Simulation summary

r²SCAN predicts that Hf3ZrN4 [P63/mmc] has a shear modulus of elasticity of 173 GPa and a Young's modulus E of 429 GPa.

Boltzmann equation in the hybrid HSE06 gives Hg2SnSiAs4 [I-4] (temperature: 300) an average phonon broadening relative to mode frequency at room temperature from the BTE with the HSE06 hybrid functional of 2.32 % and a κC/(κP + κC) at room temperature (phonon BTE, HSE06) of 4.62 %.

r²SCAN gives PbZrO4 [Pnc2] a calculated bandgap of 2.03 eV.

Meep, on r2SCAN+U with the gap of HSE06 predicts that Sr8V6O19 [C2] has a wire-grid polarizer extinction ratio at 248 nm of 15.4 dB and a wire-grid polarizer transmittance at 248 nm of 60 %.

r2SCAN+rVV10 predicts that NaAsTe2 [R-3m] has a calculated bandgap of 1.02 eV.

r²SCAN predicts that NaMgAu [Pnma] has a bulk modulus B0 of 40 GPa.

r²SCAN gives the low-temperature Ni3Sn2 (122) surface (no spin) a work function φ of 4.60 eV.

r²SCAN gives Sc2O2S [P63/mmc] a mass per unit volume of 3.78 g/cm³, an E_hull (compound itself excluded from the hull) of -34 meV/atom and a cohesive energy of 6.68 eV per atom.

r²SCAN gives DyTh3Pd12 [P4/mmm, No. 123] a bulk modulus B0 of 148 GPa.

HSE06 predicts that pyrochlore-type La2Zr2O7 has a V/N of 14.2 Å^3/atom. Experiment gives it a volume of 14.35 Å³/atom (diffraction).

Ziman's formula (on r2SCAN's electron-phonon coupling, with PBEsol's spin-orbit correction) predicts that TiW7 [P4/mmm, No. 123] has a r2SCAN phonon-limited temperature coefficient of resistivity α at room temperature with any correction for spin-orbit coupling of 0.377 % per K.

r2SCAN+rVV10 gives RbLiMoO4 [Cc, No. 9] a V/N of 17.9 Å^3/atom.

linear response in r2SCAN predicts that Sc4AsSe3 [Pm-3m, No. 221] has an electron-phonon coupling constant of 0.51.

r2SCAN with the gap of HSE06, with independent particles predicts that Gd2OSe2 [Pnma, No. 62] has a film k at 365 nm of 0.37 and a film n at 365 nm of 3.10.

r²SCAN gives DyAuIn2 [I4/mmm, No. 139] a formation energy from the elements of -0.66 eV per atom.

HSE06 predicts that double perovskite LiSm2OsO6 (remark: without scattering by spins) has an aa component of the lattice thermal conductivity tensor at room temperature (phonon Boltzmann equation, DFT-HSE06) of 3.08 W/m-K, a κ_lat along the b axis at room temperature from the phonon Boltzmann equation in HSE06 of 3.03 W/m-K, a c-axis lattice thermal conductivity at room temperature from the Boltzmann transport equation with HSE06 of 3.18 W/m-K, a mean lattice contribution to the thermal conductivity at room temperature with all elements monoisotopic (Boltzmann equation, HSE06) of 3.17 W/m-K and a κph at room temperature along the most thermally conductive direction, from the BTE at the HSE06 level of 3.35 W/m-K.

HSE06 gives RbScMo2O8 [P-3m1, No. 164] a calculated smallest direct gap of 5.20 eV.

r²SCAN gives ordered Ba0.75Ca0.25 [P63/mmc, No. 194] (remark: the magnetic order is undecided) a maximum local moment m_max of 0.04 μ_B, a μ_0M_s of 0.01 T and a Fermi-level spin polarization magnitude of 15 %.

ensemble Monte Carlo (on r2SCAN's valleys corrected by HSE06, with an input set by hand) predicts that ZnMoO4 [P2/c, No. 13] (bands: hse06, direction: fastest, kelvin: 300, field: 300, length: 50, mass: 1.0) (remark: with an input chosen by hand) has an electron peak velocity v_peak of 0.61 10⁷ cm/s, a field strength at which the electron drift velocity rises to 90% of its maximum of 1100 kV/cm, an electron velocity roll-off from the peak field Ep to 2E_p of 6 %, an electron drift velocity under an applied field of 300 kV/cm of 0.32 10⁷ cm/s, an average carrier energy for electrons under a 300 kV/cm applied field of 0.059 eV and an electron v_avg from x = 0 to 50 nm under an applied field of 300 kV/cm of 0.32 10⁷ cm/s.

r2SCAN0 predicts that Ba2CrO5 [C2/m, No. 12] (remark: without LO-TO splitting) has a top zone-centre optical mode of 987 cm^-1.

r²SCAN gives ZrCr6Si6 [P6/mmm, No. 191] a bulk modulus B0 of 214 GPa.

r²SCAN gives the (221) surface of Sc2MgGe2 [P4/mbm] a work function φ of 3.95 eV.

r2SCAN+rVV10 gives the Ti2Nb3Mo4 (11-21) surface [P-3m1, No. 164] a γ_surf of 2.96 J/m2.

r²SCAN predicts that Na3Sn2 [R-3m, No. 166] has a formation energy from the elements of -0.22 eV per atom.

r²SCAN gives the B2 MnZn (211) surface [Pm-3m, No. 221] a γ_surf of 1.50 J/m2.

r2SCANh predicts that orthorhombic LaLuO3 (remark: without LO-TO splitting) has a top zone-centre optical mode of 640 cm^-1.

HSE06 predicts that SnV2O6 [P42/mnm, No. 136] has a calculated smallest direct gap of 2.62 eV and a calculated Eg (with SOC) of 2.40 eV.

r²SCAN gives CsY3Cu2Te6 [C2/m, No. 12] a shear modulus of elasticity of 19 GPa and a Young's modulus E of 47 GPa.

r2SCAN+rVV10 predicts that CdI2-type SiS2 [P-3m1] has a lattice thermal conductivity along the a axis at room temperature from the Boltzmann transport equation with r2SCAN of 35.53 W/m-K, a b-axis κl at room temperature obtained by solving the BTE with the r²SCAN functional of 35.53 W/m-K, a lattice thermal conductivity along the c axis at room temperature (BTE, r2SCAN) of 2.90 W/m-K, a thermal-conductivity-weighted median phonon mean free path at room temperature from r2SCAN BTE calculations of 29.9 nm, an average lattice thermal conductivity κL at room temperature without isotope scattering (Boltzmann transport equation, r2SCAN) of 24.99 W/m-K and a proportion of heat-carrying phonon scattering due to four-phonon interactions in an r2SCAN BTE calculation at room temperature of 4.0 %.

strained cells' stresses (r2SCAN) predicts that Ba3P14 [P21/c] has an input longitudinal modulus for the AMSET calculation of 41 GPa.

r²SCAN gives Ti4ZnGa3 [Fmmm, No. 69] a ρ(300 K) for 8 nm × 8 nm wire (r2SCAN, SOC-corrected where applicable) of 27.4 μΩ cm, a Drude momentum relaxation time of electrons at room temperature in r2SCAN, with any spin-orbit coupling correction included of 12.6 fs, a resistivity due to phonon scattering at 77 K, calculated with Ziman's formula of 2.96 μΩ cm, a Drude plasma frequency from r2SCAN, SOC-corrected where applicable of 4.06 eV, a r2SCAN phonon-limited temperature coefficient of resistivity α at room temperature with any correction for spin-orbit coupling of 0.379 % per K and a resistivity anisotropy ρ_max/ρ_min (r2SCAN, with any spin-orbit correction) of 2.26.

r²SCAN gives the (100) surface of LaSe2 [P21/c] a VBM depth below vacuum of 5.33 eV.